Calculated properties

NiGaF5 in C2/c was studied in r2SCAN+U, where its max. atomic moment equals 1.74 μ_B, its magnetization equals 0.00 T and its lowest energy among non-FM spin configurations, referenced to FM equals -5 meV per magnetic atom.

Within r2SCAN+U, FeVSiO₅ in No. 91 (remark: the magnetic order is undecided) is found to have a max. atomic moment of 3.99 μ_B, a magnetization of 0.00 T and a lowest energy among non-FM spin configurations, referenced to FM of -133.7 meV per magnetic atom.

Within r2SCAN+U, HoCdMnScO₆ in No. 6 (remark: 4f moments left out; the magnetic order is undecided) is found to have a max. atomic moment of 2.64 μ_B, a magnetization of 0.00 T and a lowest energy among non-FM spin configurations, referenced to FM of -0.4 meV per magnetic atom.

YCu₂O₄ in No. 15 was studied in DFT-r2SCAN, where its max. atomic moment equals 0.57 μ_B, its magnetization equals 0.00 T and its lowest energy among non-FM spin configurations, referenced to FM equals -4 meV per magnetic atom.

YMnC2 in Cmcm was studied in DFT-r2SCAN, where its max. atomic moment equals 1.95 μ_B, its magnetization equals 0.45 T, its magnitude of the spin polarization at the Fermi level equals 30 % and its lowest energy among non-FM spin configurations, referenced to FM equals 20 meV per magnetic atom.

Within DFT-r2SCAN, YRuO₄ in No. 13 is found to have a max. atomic moment of 1.34 μ_B, a magnetization of 0.00 T and a lowest energy among non-FM spin configurations, referenced to FM of -159 meV per magnetic atom.

Within DFT-r2SCAN, MnCo₇Ga₃Al₃ in No. 146 is found to have a max. atomic moment of 3.41 μ_B, a magnetization of 0.00 T, a magnitude of the spin polarization at the Fermi level of 0.00 % and a lowest energy among non-FM spin configurations, referenced to FM of -6 meV per magnetic atom.

TaFe₂As₃ in No. 31 was studied in r2SCAN+rVV10 (remark: the magnetic order is undecided), where its max. atomic moment equals 2.24 μ_B, its magnetization equals 0.01 T, its magnitude of the spin polarization at the Fermi level equals 5 % and its lowest energy among non-FM spin configurations, referenced to FM equals -106 meV per magnetic atom.

Within r2SCAN+U, Mn3Fe8O16 in Ama2 is found to have a max. atomic moment of 3.96 μ_B and a lowest energy among non-FM spin configurations, referenced to FM of -211 meV per magnetic atom.

Fe₂GaAl in No. 47 was studied in DFT-r2SCAN, where its max. atomic moment equals 2.57 μ_B, its magnetization equals 0.00 T, its magnitude of the spin polarization at the Fermi level equals 0.00 % and its lowest energy among non-FM spin configurations, referenced to FM equals -31 meV per magnetic atom.

Cr₂TiN₂ in No. 12 was studied in DFT-r2SCAN, where its max. atomic moment equals 2.21 μ_B, its magnetization equals 0.00 T, its magnitude of the spin polarization at the Fermi level equals 0.00 % and its lowest energy among non-FM spin configurations, referenced to FM equals -158.5 meV per magnetic atom.

CaCu3O4 in P4/mmm was studied in r2SCAN+U+rVV10, where its max. atomic moment equals 0.68 μ_B, its magnetization equals 0.00 T and its lowest energy among non-FM spin configurations, referenced to FM equals -117 meV per magnetic atom.

Ba₃NiTe₄ in No. 59 was studied in DFT-r2SCAN, where its max. atomic moment equals 0.72 μ_B, its magnetization equals 0.00 T, its magnitude of the spin polarization at the Fermi level equals 0.00 % and its lowest energy among non-FM spin configurations, referenced to FM equals -31 meV per magnetic atom.

KCuMnS2 in I-4m2 was studied in DFT-r2SCAN, where its max. atomic moment equals 3.95 μ_B, its magnetization equals 0.00 T and its lowest energy among non-FM spin configurations, referenced to FM equals -163 meV per magnetic atom.

Within DFT-r2SCAN, Ni₄Pd₄Cu in No. 139 (remark: the magnetic order is undecided) is found to have a max. atomic moment of 0.91 μ_B, a magnetization of 0.00 T, a magnitude of the spin polarization at the Fermi level of 0.00 % and a lowest energy among non-FM spin configurations, referenced to FM of 0.0 meV per magnetic atom.

Sr2La4Al3Ti2WO18 in P-1 was studied in DFT-HSE06, where its max. atomic moment equals 1.07 μ_B, its magnetization equals 0.00 T and its lowest energy among non-FM spin configurations, referenced to FM equals -77 meV per magnetic atom.

rubidium ferrite (RbFeO₂) in No. 136 was studied in r2SCAN+U, where its max. atomic moment equals 3.70 μ_B, its magnetization equals 0.00 T and its lowest energy among non-FM spin configurations, referenced to FM equals -306.3 meV per magnetic atom. In experiments on RbFeO2 (Pbca), the ordered moment is 3.925 μB (for Fe, neutron powder diffraction).

Zn3CoO4 in P3m1 was studied in DFT-HSE06, where its max. atomic moment equals 2.49 μ_B, its magnetization equals 0.00 T and its lowest energy among non-FM spin configurations, referenced to FM equals -44 meV per magnetic atom.

FeAu₄ in No. 12 was studied in DFT-r2SCAN, where its max. atomic moment equals 3.34 μ_B, its magnetization equals 0.00 T, its magnitude of the spin polarization at the Fermi level equals 0.00 % and its lowest energy among non-FM spin configurations, referenced to FM equals -23.5 meV per magnetic atom. In experiments on FeAu4 (alloy, Fm-3m), the saturation moment per atom is 0.52 μB (saturation magnetisation at 5 K).

NbMnP in No. 62 was studied in DFT-r2SCAN, where its max. atomic moment equals 2.48 μ_B, its magnetization equals 0.00 T, its magnitude of the spin polarization at the Fermi level equals 0.00 % and its lowest energy among non-FM spin configurations, referenced to FM equals -95 meV per magnetic atom. Measurements on it find an ordered moment of 1.2 μB (for Mn).

Within r2SCAN+U+rVV10, Y₂CoSnO₆ in No. 157 (remark: the magnetic order is undecided) is found to have a max. atomic moment of 2.51 μ_B, a magnetization of 0.09 T, a magnitude of the spin polarization at the Fermi level of 20 % and a lowest energy among non-FM spin configurations, referenced to FM of -29 meV per magnetic atom.

YFeRu in Imma was studied in DFT-r2SCAN, where its max. atomic moment equals 2.84 μ_B, its magnetization equals 0.61 T, its magnitude of the spin polarization at the Fermi level equals 15 % and its lowest energy among non-FM spin configurations, referenced to FM equals 32 meV per magnetic atom.

Within DFT-r2SCAN, Ti₅NiN in No. 123 is found to have a max. atomic moment of 0.79 μ_B, a magnetization of 0.21 T, a magnitude of the spin polarization at the Fermi level of 16 % and a lowest energy among non-FM spin configurations, referenced to FM of 27 meV per magnetic atom.

Ti6Co16Si7 in Fm-3m was studied in DFT-r2SCAN, where its max. atomic moment equals 1.14 μ_B, its magnetization equals 0.00 T, its magnitude of the spin polarization at the Fermi level equals 0.00 % and its lowest energy among non-FM spin configurations, referenced to FM equals -23 meV per magnetic atom.